Calculated properties

| formula | symmetry | system | expt. | theory | remark | result |
|---|---|---|---|---|---|---|
| Zn2P2O7 | P21/c | - | - | ωB97X | - | calculated lowest direct bandgap 11.69 eV |
| Pb$_{6}$Ir$_{7}$Y$_{4}$ | #229 | +1% uniaxial strain along [001], other dimensions held | - | GGA-PBEsol | - | DOS near E$_{F}$ (about ±0.4 eV) 0.415 states/eV per atom; strain-induced change in total energy 1.515 meV atom⁻¹; σ (uniaxial, tension positive) 2.349 GPa |
| MnFeO$_{3}$ | #11 | - | MnFeO3 (bixbyite, Ia-3): density = 5.032 g/cm³ (X-ray) | r²SCAN | - | unit-cell parameter a 5.252 Å; b 2.901 Å; c 6.881 Å; mass per unit volume 5.133 g/cm^3; mean nearest-neighbor separation 1.923 Å; ∠(a, c) of the conventional cell 101.5 deg |
| GeS$_{2}$ | #122 | -3% uniaxial strain along [001] | unstrained GeS2 (I-42d): volume = 22.88 Å³/atom (diffraction) | HSE | - | volume per atom 24.7 A^3/atom |
| IrMnO$_{4}$ | #12 | - | - | LDA | doubtful: it includes the strain energy of another functional's geometry | energy per atom referenced to the P21 structure -0.43 meV atom⁻¹ |
| HfSe$_{3}$ | #11 | -3% biaxial strain in the (001) plane, other dimensions held | - | r2SCAN+D3(BJ) | doubtful: the smearing may have much effect on the result | reflectance at 589 nm 34.53 %; optical constant n at 589 nm 3.365; extinction coefficient κ (λ = 589 nm) 1.226 |
| C$_{7}$H$_{4}$I$_{2}$O | #4 | - | - | HSE06+D3 | - | volume per atom 15.5 A^3/atom |
| C$_{4}$H$_{8}$N$_{10}$S$_{8}$ | #2 | - | - | BLYP+D3 | - | electron effective mass m* 1.92 mₑ |
| ordered CdSe$_{0.125}$S$_{0.375}$Te$_{0.5}$ | #6 | - | - | HSE12s | - | calculated VBM–CBM gap 0.91 eV |
| GaPt$_{2}$Fe | #123 | - | - | HSE | doubtful: it includes the strain energy of another functional's geometry | formation energy per atom -0.61 eV atom⁻¹ |
| tetragonal InTe | #140 | - | InTe (Fm-3m): volume = 29.22 Å³/atom (diffraction) | r²SCAN | - | volume per atom 33.3 A^3/atom |
| ordered WSe$_{1.2}$Te$_{0.8}$ | #164 | - | - | r2SCAN+rVV10 | - | formation energy per atom -0.14 eV atom⁻¹ |